Computed values

compound & space group & case & experimental value & functional & remark & atomic volume [Å^3/atom] \\
\hline
Y$_2$CBr$_2$ & No. 166 & - & - & PET-OMat-S+D3(BJ) (machine-learned potential) & - & 23.4 \\
Hg$_3$Te$_2$Cl$_2$ & No. 199 & - & volume 29.01 Å³/atom (diffraction) & vdW-DF-cx & - & 27.3 \\
BaCuAlSi$_2$ & No. 119 & -0.8% uniaxial deformation along [001] & - & r²SCAN+SOC & - & 19.8 \\
tetragonal Au2Ni4MnMgN2 & I4/mmm & -2% biaxial strain in the (100) plane & - & MACE-MPA-0 (machine-learned potential) & not the ground state & 11.7 \\
Ga$_3$BNAs$_3$ & No. 8 & - & - & DFT-LDA & - & 17.1 \\
MgPb$_2$SnTeS$_3$ & No. 6 & - & - & r²SCAN+rVV10 & - & 26.2 \\
ScNi$_4$Ga & No. 65 & - & - & r²SCAN+SOC & - & 13.0 \\
Pb$_4$SnSe$_3$Te$_2$ & No. 160 & - & - & DFT (PBEsol) & - & 29.9 \\
Cd$_2$PdCuP$_2$ & No. 187 & - & - & HSE06 hybrid DFT & - & 17.6 \\
BaAu$_2$SnTe$_2$Se$_2$ & No. 5 & - & - & BEEF-vdW & - & 34.6 \\
Ga$_2$Al$_5$P$_4$Sb$_3$ & No. 160 & - & - & DFT (PBEsol) & - & 23.8 \\
TiSnTaS$_6$ & No. 156 & - & - & r²SCAN+rVV10 & - & 20.6 \\
Sc$_2$PdAu & No. 123 & - & - & r²SCAN+rVV10 & - & 18.5 \\
MgTaIr$_2$ & No. 225 & - & - & r2SCAN meta-GGA & - & 15.5 \\
WNb & Fd-3m & - & - & DFT (PBEsol) & - & 16.4 \\
Cs$_2$SrMgBr$_6$ & No. 225 & - & - & r2SCAN meta-GGA & - & 36.2 \\